Computed values

- La2 S1 Se2 (Immm, orthorhombic): HSE12 calculated minimum direct energy gap 2.640 eV
- Cd1 N2 Si1 (I-42d, tetragonal), (001)-plane biaxial strain: -2.25%, cell clamped out of plane: vdW-DF2 calculated minimum direct energy gap 2.300 eV
- Cs1 H2 I1 (Pmmn, orthorhombic), (001)-plane biaxial strain: +2.4%, cell clamped out of plane: HISS calculated minimum direct energy gap 5.837 eV
- Cd2 O7 Zn5 (R3m, rhombohedral): HSE06 calculated minimum direct energy gap 1.056 eV
- Cd3 S1 Se2 (P31m, trigonal): r²SCAN0 calculated minimum direct energy gap 2.621 eV
- Pb1 Te1 (P63/mmc, hexagonal): HSE06 calculated minimum direct energy gap 0.520 eV; vs experiment: Pb1 Te1 (rocksalt, Fm-3m): smallest direct gap = 0.32 eV (300 K)
- ZrCoAs (F-43m), -1.2% biaxial strain in the (001) plane: WC calculated minimum direct energy gap 1.925 eV
- β-BiAsO4, (110) biaxial strain, ε = -0.5%: mTASK calculated minimum direct energy gap 4.597 eV
- ordered PbSe0.6Te0.4 (Immm, orthorhombic): AM05 calculated minimum direct energy gap 0.397 eV
- Bi1 F6 Li1 Zn1 (P3, trigonal): AM05 calculated minimum direct energy gap 5.076 eV
- beta-HfMo2O8 (C2/c), +3% uniaxial strain along [100]: LMBJ calculated minimum direct energy gap 4.021 eV
- Ge (P21/m): HSE12s calculated minimum direct energy gap 0.528 eV
- Br1 Sb1 Se1 (P3m1, trigonal): HSE06+D3(BJ) calculated minimum direct energy gap 1.285 eV
- In1 N3 Sc2 (P-3m1, trigonal), (0001) biaxial strain, ε = -2.4%: HSE06 calculated minimum direct energy gap 3.129 eV
- Ga2 In1 P1 Sb2 (Cm, monoclinic): HSE06 calculated minimum direct energy gap 0.457 eV
- ordered Ga0.8Al0.2N (I-4, tetragonal): M06-2X calculated minimum direct energy gap 6.954 eV; vs experiment: Ga0.8Al0.2N (alloy, P63mc): band gap = 3.81 eV (film, photoluminescence peak)